DFT-r2SCAN gives monoclinic La<sub>4</sub>PtS<sub>7</sub> in C2/m, #12 an elastic constant (C46) of -9.9 GPa. r²SCAN+rVV10 gives tetragonal YRhBi<sub>2</sub> in I4/mmm, #139 a states at the Fermi level of 0.53 per eV per atom. r²SCAN+U gives monoclinic TlCeSn<sub>2</sub>Br<sub>8</sub> in P2/m, #10 an energy above hull of 56 meV/atom and a density of 4.49 g/cm³. DFT-r2SCAN predicts that monoclinic Y<sub>2</sub>RuGeSi in C2/m, #12 has a nearest neighbours (Ru–Si) of 2.38 Å, a nearest neighbours (Ru–Ge) of 2.65 Å, a nearest neighbours (Y–Ge) of 2.92 Å and a nearest neighbours (Y–Si) of 2.92 Å. DFT-r2SCAN predicts that orthorhombic SrMgPt<sub>2</sub>Ga<sub>4</sub> in Amm2, #38 has a mean Bader basin volume (Sr) of 16.8 Å³, a mean Bader basin volume (Mg) of 7.2 Å³, a mean Bader basin volume (Pt) of 26.8 Å³ and a mean Bader basin volume (Ga) of 18.4 Å³. DFT-r2SCAN gives hexagonal yttrium carbonate fluoride (Y(CO<sub>3</sub>)F) in P-62m, #189 an electron mass (in the ab plane) of 3.2 m_e and an electron mass (along c) of 1.3 m_e. When Sr3V2O8 (R-3m) is measured, the band gap is 3.45 eV (powder, 295 K, UV-visible diffuse reflectance). DFT-HSE06 gives palmierite-type strontium orthovanadate a theoretical band gap of 5.29 eV. DFT-r2SCAN gives hexagonal SrNi<sub>2</sub>Ge in P6<sub>3</sub>/mmc, #194 a field gradient Vzz (Sr) of -9.36 ×10²¹ V/m², a field gradient's asymmetry (Sr) of 0.00, a quadrupole coupling size (Sr) of 69.0 MHz, a highest NQR line (Sr) of 11.5 MHz, a field gradient Vzz (Ni) of 3.71 ×10²¹ V/m² and a field gradient's asymmetry (Ni) of 0.00. r²SCAN+rVV10 predicts that Sr10Bi4O3 in I4/mmm has an interband ε2 (0.5 eV) of 28, an interband ε2 (0.75 eV) of 14, an interband ε2 (1 eV) of 8.0, an interband ε2 (1.25 eV) of 3.7, an interband ε2 (1.5 eV) of 1.2 and an interband ε2 (2 eV) of 0.32. DFT-r2SCAN gives orthorhombic CuGaHfSe<sub>3</sub> in Cmcm, #63 a quadrupole coupling size (Cu) of 3.48 MHz, a highest NQR line (Cu) of 1.76 MHz, a field gradient Vzz (Hf) of 7.98 ×10²¹ V/m², a field gradient's asymmetry (Hf) of 0.59, a quadrupole coupling size (Hf) of 650 MHz and a highest NQR line (Hf) of 134 MHz. DFT-r2SCAN predicts that orthorhombic Ti<sub>2</sub>TaSi<sub>6</sub> in C222, #21 has a volume of 14.1 Å³/atom. DFT-HSE06 predicts that Na3Dy2HoS6 in C2/m (remark: 4f levels left out) has a theoretical least direct gap of 3.60 eV.